## GaGe2Sb (space group I-42d, no. 122)
r2SCAN+rVV10 results
volume: 25.7 Å³/atom

## zirconium selenide Zr5Se8 (space group Cm, no. 8)
r2SCAN+rVV10 results
volume: 23.6 Å³/atom

## D019 WCo3 (space group P63/mmc, no. 194)
r2SCAN results
volume: 11.5 Å³/atom
experimental value: volume = 11.69 Å³/atom (diffraction)

## intermetallic Er2RuIr3 (space group P63/mmc, no. 194)
r2SCAN results
volume: 17.4 Å³/atom